DFT results

Within PET-OMAD-S (machine-learned potential), Ni1 Ta2 (Fm-3m, No. 225) (uniaxial strain ε = -1.6% along [001]) is found to have an average volume per atom of 17.0 Å3/atom. Experimentally, unstrained Ni1 Ta2 (I4/mcm) has a volume of 15.69 Å³/atom (diffraction).

Within EAM (force field), Mo7 W1 (Im-3m, No. 229) is found to have an average volume per atom of 15.7 Å3/atom.

Within DFT (PBEsol), Fe3 Ni5 Pt4 (Amm2, No. 38) ((010) in-plane biaxial strain of +4.5%) is found to have an average volume per atom of 13.1 Å3/atom.

Within PET-OMat-S+D3(BJ) (machine-learned potential), Br4 Cl2 La1 Sc1 (Pm, No. 6) (uniaxial strain ε = -1.5% along [001]) is found to have an average volume per atom of 28.7 Å3/atom.